crystal & space group & system & observed & method & remark & result \\
\hline
GeSi$_{15}$ & Amm2, No. 38 & (010)-plane biaxial strain: -1.6% & - & DFT-PBEsol & - & longest Si–neighbour distance in the first coordination sphere 2.389 Å; (010) out-of-plane strain 0.916 % \\
Co$_2$NiSi$_6$ & Immm, No. 71 & - & - & DFT-PBEsol & - & ρ 5.056 g/cm³; average distance from each atom to its closest neighbor 2.298 Å; a 3.760 Å; cell parameter along the b axis 5.334 Å; length of lattice vector c 11.30 Å; ⟨d$_{NN}$⟩ (Ni site, 8-fold coordination) 2.323 Å \\
BiFe$_2$AsO$_6$ & Cmc2$_1$, No. 36 & - & - & PBE+U & - & average volume per atom 13.9 Å3/atom \\
Zn$_2$SnMgO$_4$ & C2/m, No. 12 & - & - & DFT-PBE & - & ΔE$_f$ -1.46 eV per atom \\
MoNb$_5$N$_6$ & P$\bar{6}$m2, No. 187 & - & - & DFT-PBEsol & - & a 2.926 Å; length of lattice vector c 17.04 Å; ρ 8.474 g/cm³; average distance from each atom to its closest neighbor 2.201 Å; shortest bond length from N to its first coordination sphere 2.175 Å; longest N–neighbour distance in the first coordination sphere 2.217 Å \\
Ge$_3$Si$_3$N$_8$ & P$\bar{6}$, No. 174 & (0001)-plane biaxial strain: -2% & - & HSE06@PBE & - & computed band gap 4.92 eV \\
zinc-blende gallium phosphide & - & +1% axial strain in the [110] direction & unstrained GaP (F-43m): smallest direct gap = 2.77 eV (298 K, spectroscopic ellipsometry) & GW (G0W0@PBE) & - & computed minimum vertical band gap 2.663 eV \\
TiZr$_2$HfN$_4$ & Pmm2, No. 25 & +2% axial strain in the [100] direction & - & DFT-r2SCAN & - & average volume per atom 11.5 Å3/atom \\
MoWS$_4$ & - & free-standing 2D crystal, strained +1.5% along both in-plane axes & - & revPBE & - & E$_{strain}$ 6.479 meV/atom; average in-plane stress (tensile positive) 2.350 N/m \\
B$_2$NSb & P3m1, No. 156 & (0001)-plane biaxial strain: -1% & - & DFT-PBE & - & (0001) out-of-plane strain 0.382 % \\
alpha-zirconium & P6$_3$/mmc, No. 194 & +1% axial strain in the [11$\bar{2}$0] direction & unstrained Zr (P63/mmc): volume = 23.28 Å³/atom (diffraction) & DFT-r2SCAN & - & average volume per atom 23.6 Å3/atom \\
ZnSiN$_2$ (zinc silicon nitride) & R3m, No. 160 & (0001)-plane biaxial strain: -0.8% & - & PET-OMAD-S (machine-learned potential) & without LO-TO splitting & highest optical phonon frequency at Γ 1005 1/cm \\
Zn$_2$V$_6$CSe & P4/mmm, No. 123 & - & - & DFT-PBEsol & - & ΔE$_f$ 0.33 eV per atom \\
In$_3$Sc$_2$B$_3$N$_8$ & Pm, No. 6 & - & - & DFT-HSE06 & - & computed band gap 1.95 eV \\
WMoGe2Si2 & P4mm & +0.5% uniaxial strain along [110] & - & PET-OMat-S (machine-learned potential) & - & E$_{strain}$ 0.409 meV/atom; uniaxial stress (+ tensile, − compressive) 1.816 GPa \\
Cu2NCl & C2 & on the lattice of Cu2NBr & - & PBE+D3 & - & avg. Fermi velocity v$_F$ 2.128 10⁵ m/s \\
ZnMgCl$_4$ & C2/m, No. 12 & (100)-plane biaxial strain: -0.8% & - & PBEsol+D3 & - & E$_{strain}$ 0.807 meV/atom; average of the two in-plane principal stresses (tension taken as positive) -0.776 GPa \\
Ta3W3N4 & P4mm & +2.25% uniaxial strain along [001], other dimensions held & - & r2SCAN+rVV10 & - & density of states N(E) averaged over approximately E$_F$ ± 0.2 eV 0.256 states/eV per atom \\
Mg$_2$SiO$_4$ (magnesium orthosilicate) & I4/mmm, No. 139 & - & Mg2SiO4 (Pnma): volume = 10.37 Å³/atom (295 K, diffraction) & DFT-PBE & - & average volume per atom 9.4 Å3/atom \\
cubic perovskite BiAlO3 & Pm-3m & - & - & MACE-MPA-0 (machine-learned potential) & - & average volume per atom 11.0 Å3/atom \\
BiBr$_3$ (bismuth bromide) & C2/m, No. 12 & - & - & PBEsol+D3 & - & computed minimum vertical band gap 2.647 eV \\
Ba2ScTaO6 & P4/mmm & on the lattice of Ba2AlTaO6 & - & DFT-PBEsol & doubtful & low-frequency dielectric constant 57.6 \\
AlGaO$_3$ & Cm, No. 8 & +3% axial strain in the [001] direction & AlGaO3 (alloy, R-3c): band gap = 6.45 eV (film, XPS energy-loss onset) & HSE06@PBE & - & computed minimum vertical band gap 5.085 eV \\
Be2YN2Cl & P-6m2 & - & - & DFT-PBE & - & computed band gap 1.12 eV \\